As2BiSb3Y6 (C2/m), -1.5% (001) biaxial strain by DFT (PBEsol) => N(E) within ~0.4 eV of EF 0.172 states/eV per atom, strain energy Es 4.849 meV/atom, average in-plane normal stress (+ tensile, − compressive) -1.886 GPa
BaP2Ti (R-3m) by PET-OMat-S (machine-learned potential) => bulk modulus B0 69 GPa
CaMgO8Ti4 (Amm2) by BEEF-vdW (remark: doubtful: it includes the strain energy of another functional's geometry) => ΔEf -2.91 eV atom⁻¹
Cd3Mg3S2Se4 (P3m1) by DFT-LDA (remark: doubtful: it includes the strain energy of another functional's geometry) => ΔEf -0.94 eV atom⁻¹
AuK2Rb3Sb2 (R-3m) by PET-OMAD-S (machine-learned potential) => cell volume per atom 37.5 Å³ per atom
Sb2TaTi5 (P-4m2), uniaxial [001] strain of +2% by v2-sregTM (remark: doubtful: the average over energy may be far from the value at the Fermi level itself, and can even change the other way) => N(E) within ~0.2 eV of EF 1.549 states/eV per atom
Co2GaIr2Ti2Zn (P-4m2) by PBEsol+DMFT => maximum PM-phase persistent d-shell moment 0.471 Bohr magnetons, instantaneous d-shell moment (maximum over sites) 1.562 Bohr magnetons, mass enhancement m*/m 1.682
C12H11Cl3CoN6 (P-1), at a pressure of 2 GPa by SCAN0 => largest single-site spin moment (m_max) 2.687 Bohr magnetons
AlGd2Rh3 (R-3m) by DFT (PBEsol) => lowest optical phonon frequency at Γ (imaginary shown as negative) 75.65 1/cm
MnPd5Si (P4/mmm) by DFT (PBEsol) => net magnetic moment μ 0.57 Bohr magnetons per atom
Pd3Ru (Pm-3m) by PET-OMat-S (machine-learned potential) => cell volume per atom 14.9 Å³ per atom
NiSi2Zr (Cmcm) by MS-B86bl => cell volume per atom 14.6 Å³ per atom
PSi (P-3m1) by BEEF-vdW => cell volume per atom 22.0 Å³ per atom [measured: PSi (Cmc21): volume = 20.64 Å³/atom (293 K, diffraction)]
Cu3In2Sb (P4/mmm) by AM05 => ΔEf 0.19 eV atom⁻¹
PtAuPb2 (Pmma) by DFT-LDA (remark: doubtful: it includes the strain energy of another functional's geometry) => ΔEf -0.07 eV atom⁻¹
Al3MnNi2Y3 (P-62m), -2.25% (0001) biaxial strain by MACE-MPA-0 (machine-learned potential) => strain energy Es 4.094 meV/atom, average in-plane normal stress (+ tensile, − compressive) -1.595 GPa